{"formula": "BaRuIrGe2", "sg": "I-4m2", "case": "neutral ruthenium vacancy defect (v_Ru), 25-atom cell", "xc": "r2SCAN", "density of electronic states g(E) within roughly 0.4 eV on either side of the Fermi level [states/eV per atom]": 0.414}
{"formula": "(11-20) Mg2YPd4Al surface", "sg": "R-3m", "case": "6.8 Å film", "xc": "r2SCAN", "mean NN distance [Å]": 2.651, "vertical distance between the film's topmost and bottommost nuclei [Å]": 4.778, "shortest interatomic contact [Å]": 2.563}
{"formula": "NbWSe2Te2", "sg": "P3m1", "case": "vanadium at the niobium position (next to 3 Se and 3 Te), 25% V", "xc": "rev-vdW-DF2", "density of electronic states g(E) within roughly 0.4 eV on either side of the Fermi level [states/eV per atom]": 0.459, "spin polarization around the Fermi energy [%]": -2.87, "largest atomic spin magnetic moment [μ_B]": 0.854}
{"formula": "NaSrRhF6", "sg": "P312", "case": "La substituting for Sr, 25% La", "xc": "WC", "total magnetization of the cell [μ_B]": 1, "largest atomic spin magnetic moment [μ_B]": 0.381}
{"formula": "In6GaSnP6", "sg": "P1", "case": "close pair", "xc": "r2SCAN", "closest separation of the Sn atom pair [Å]": 3.183}
{"formula": "MnP-type RhSb", "xc": "r2SCAN", "cell length a [Å]": 5.988, "b-axis length [Å]": 3.888, "cell length c [Å]": 6.398, "ρ [g/cm^3]": 10.02, "mean NN distance [Å]": 2.598, "shortest interatomic contact [Å]": 2.598, "experiment": "a = 5.952, b = 3.876, c = 6.333 Å (diffraction, on the paper's own axes), density = 10.27 g/cm³ (X-ray density)"}
{"formula": "La3NdTe4Cl4", "sg": "I4mm", "xc": "HSE06", "calculated bandgap [eV]": 1.1}
{"formula": "CsH4AlO2F4", "sg": "C2/c", "case": "neutral fluorine vacancy defect (v_F) (site 1 of 2), 24-atom cell, from the pure elements", "xc": "r2SCAN", "remark": "doubtful: a label or description may not fit the structure that was computed", "formation energy E_f [eV]": 6.8}
{"formula": "MgCu2SiS4", "sg": "Pmn2_1", "case": "germanium at the silicon position (Ge_Si), 1 in 4", "xc": "B1WC", "calculated maximum gap around the Fermi energy [eV]": 2.594, "calculated HOMO-LUMO energy gap ΔEHL [eV]": 2.594, "experiment": "undoped MgCu2SiS4 (orthorhombic, Pmn21): band gap = 3.2 eV"}
{"formula": "SrCa2O3", "sg": "P-3m1", "xc": "MACE-MPA-0+D3(BJ) (machine-learned potential)", "ΔHf [eV per atom]": -3.1}
{"formula": "BaWO4", "sg": "C2/c", "case": "niobium at the tungsten position (Nb_W), 1 in 4", "xc": "PBEsol", "remark": "doubtful: it relaxed to a cell whose proportions differ from the given one's by over 8%", "ΔE_sub [eV]": 1.1}
{"formula": "(110) SrAuP surface", "sg": "P2_13", "case": "9.3 Å film", "xc": "PBEsol+D3", "E_vac − E_VBM [eV]": 2.1}
{"formula": "(100) Cd2OSe surface", "sg": "Cmc2_1", "case": "7.5 Å film", "xc": "HSE06", "calculated lowest direct bandgap [eV]": 2.213}
{"formula": "BiSbSTe2", "sg": "P1", "case": "neutral antimony vacancy defect (v_Sb) (6-fold site), 30-atom cell, from the pure elements", "xc": "MACE-MPA-0+D3(BJ) (machine-learned potential)", "formation energy E_f [eV]": 1.2}
{"formula": "Ti2Ta5", "sg": "I4/mmm", "xc": "r2SCAN", "density of electronic states g(E) within roughly 0.2 eV on either side of the Fermi level [states/eV per atom]": 1.583}
{"formula": "NaHfZr2O6", "sg": "Cm", "xc": "PBEsol", "volume [Å³/atom]": 13}
{"formula": "Sc2InAlN4", "sg": "Cmmm", "case": "Cd substituting for Sc, 1 in 8", "xc": "PBEsol", "ΔE_sub [eV]": 6.4}
{"formula": "TiRh5", "sg": "Cmmm", "case": "zirconium at the titanium position (Zr_Ti), 1 in 6", "xc": "SevenNet-0 (machine-learned potential)", "ΔE_sub [eV]": -0.2}
{"formula": "ZrTiSnS6", "case": "neutral tin vacancy defect (v_Sn) in a sheet, 36-atom cell", "xc": "HSE06", "calculated maximum gap around the Fermi energy [eV]": 1.528, "calculated HOMO-LUMO energy gap ΔEHL [eV]": 1.528}
{"formula": "Cu2C3S3", "sg": "P-1", "case": "Ru substituting for Cu (site 2 of 3), 12.5% Ru", "xc": "PBEsol", "density of electronic states g(E) within roughly 0.4 eV on either side of the Fermi level [states/eV per atom]": 0.304}
{"formula": "Nb5In2", "sg": "C2/m", "xc": "PBEsol", "elastic Debye temperature θD [K]": 318.3}
{"formula": "RuNi2Cu2Al5", "case": "(110) film, about 8 Å thick (on the ordered crystal's own axes), with Ti for the outermost Al", "xc": "r2SCAN", "density of electronic states g(E) within roughly 0.2 eV on either side of the Fermi level [states/eV per atom]": 0.562}
{"formula": "ordered Ge1.5Si2.5C3", "sg": "P1", "case": "boron at the carbon position (B_C) (site 6 of 6), 1 in 12", "xc": "HSE06", "remark": "doubtful", "ΔE_sub [eV]": -0.5}
{"formula": "Sr2SiO4", "sg": "Fddd", "case": "(001) surface, 9.7 Å film", "xc": "r²SCAN+D4", "E_vac − E_CBM [eV]": 1.9}